DFT results

According to LDA, TiVCo2Si2 in Pmn21 has a DOS within ~0.4 eV of E_F of 0.824 states/eV per atom. At the GGA-PBEsol level, Sc2MoN2O2 in P-6m2 shows a ΔH_f of -1.87 eV per atom. At the GGA-PBE level, GeSnSTe in P4/mmm (at 2 GPa) shows a mean atomic volume of 25.9 Å^3/atom. According to GGA-PBEsol, PtHg2 in P4/mmm has a softest optical mode frequency at q = 0 (negative if unstable) of 51.81 cm-1. According to GGA-PBE, Hf2NbTiO8 in P-42m (+1.6% uniaxial strain along [001]) has a lattice parameter a of 5.068 Å, a c of 5.092 Å, a ρ of 7.945 g cm⁻³, a nearest-neighbor distance averaged over all atoms of 1.981 Å, a min. Nb–1NN distance of 2.027 Å and a first-shell Nb bond distance (max.) of 2.027 Å. At the vdW-DF-C09 level, Zn5STe4 in I4/mmm (remark: doubtful: it relaxed to a cell whose proportions differ from the given one's by over 8%) shows a ΔH_f of -0.21 eV per atom. At the GGA-PBE level, GeSnO4 in Cmmm shows a mean atomic volume of 11.2 Å^3/atom. At the r²SCAN level, Au4C2Ge in R3m (at 3 GPa) shows a mean atomic volume of 15.8 Å^3/atom. According to GGA-PBE, Fe2BSb in P2_1 (+2.25% biaxial strain in the (001) plane) has a first-shell Fe bond distance (max.) of 2.219 Å and an out-of-plane strain normal to (001) of -2.258 %. At the GGA-PBE level, Mn2SeTe in P-6m2 shows a mean atomic volume of 21.3 Å^3/atom. According to GGA-PBE, ScAl3O6 in P-3m1 has a computed minimum direct band gap of 4.327 eV. According to GGA-PBEsol, K2Ag2SeTe in P4mm (+1% biaxial strain in the (001) plane) has an out-of-plane strain normal to (001) of -0.962 %. At the GGA-PBEsol level, LiICl2 in R-3m shows a hole conductivity effective mass (directional harmonic mean) of 1.196 m0. At the r²SCAN level, rutile-type calcium chloride (at 3 GPa) shows an average electron effective mass of 0.84 m0. At the r²SCAN level, TiWO5 in Amm2 (remark: doubtful: it includes the strain energy of another functional's geometry) shows a ΔH_f of -2.61 eV per atom. At the LDA level, gamma-silicon nitride (+0.5% biaxial strain in the (001) plane) shows a computed E_gap of 3.11 eV. As measured, unstrained Si3N4 (cubic spinel, Fd-3m) has a band gap of 4.8 eV (powder, soft X-ray absorption and emission spectroscopy). According to GGA-PBEsol, NaKNiF4 in I4mm (-2.4% biaxial strain in the (001) plane) has a lattice parameter a of 3.861 Å, a c of 12.56 Å, a ρ of 3.491 g cm⁻³, a nearest-neighbor distance averaged over all atoms of 2.104 Å, a min. Na–1NN distance of 2.437 Å and a first-shell Na bond distance (max.) of 2.737 Å. According to PW91, RbLaCuO3 in Imm2 (at 8 GPa) has a computed E_gap of 0.00 eV. At the MACE-MPA-0 (machine-learned potential) level, TaNb2N3 in P-3m1 shows a mean atomic volume of 11.1 Å^3/atom. At the GGA-PBE level, LaB2 in P6/mmm (+3% biaxial strain in the (11-20) plane, other dimensions held) shows a softest optical mode frequency at q = 0 (negative if unstable) of 249.8 cm-1. At the GGA-PBE level, LiCaF3 in Pm-3m shows a mean atomic volume of 10.6 Å^3/atom. According to rVV10, AlGa in P4/mmm (at 8 GPa) has a computed E_gap of 0.00 eV. According to AM05, W3Al in Pm-3n has a DOS within ~0.2 eV of E_F of 0.411 states/eV per atom. At the GGA-PBE level, RbKCl2 in P4/mmm (-2.4% uniaxial strain along [001], other dimensions held) shows a softest optical mode frequency at q = 0 (negative if unstable) of 31.07 cm-1, a ⟨ε_∞⟩ of 2.602, a directionally averaged long-wavelength refractive index of 1.613 and a n_e − n_o of -0.006. According to r2SCAN+rVV10, InGaS2 in P6_3mc (remark: without LO-TO splitting) has a highest-frequency Γ mode without LO–TO splitting of 331 cm-1. According to PBEsol+U, Pb2SnTiO6 in P4/mmm has a hole conductivity effective mass (directional harmonic mean) of 0.472 m0. At the GGA-PBEsol level, Fe2OSe in P4/mmm (remark: not the ground state) shows a DOS within ~0.2 eV of E_F of 1.152 states/eV per atom, a Fermi-surface average of v_F of 2.604 10⁵ m/s, a spin polarization near the Fermi level of -52.31 % and a largest on-site spin moment of 2.763 Bohr magnetons. According to GGA-PBEsol, CoWP in Pnma (+1% uniaxial strain along [010], other dimensions held) has a DOS within ~0.4 eV of E_F of 0.616 states/eV per atom, an elastic strain energy of 1.408 meV per atom and a uniaxial stress (tension positive) of 3.981 GPa. At the GGA-PBEsol level, TiHfGe2Si2 in C2 shows a ρ of 7.581 g cm⁻³, a nearest-neighbor distance averaged over all atoms of 2.617 Å, a lattice parameter a of 4.991 Å, a b lattice parameter of 8.535 Å, a c of 5.057 Å and a conventional unit cell angle β of 119.6 deg. According to GGA-PBE, lithium auride (LiAu) in R-3m has a mean atomic volume of 16.0 Å^3/atom. At the GGA-PBEsol level, CsLi2CuO2 in I4/mmm shows a computed E_gap of 2.18 eV. At the PET-OMat-S (machine-learned potential) level, NiCuAl3 in P3m1 (at 5 GPa) shows a mean atomic volume of 13.7 Å^3/atom.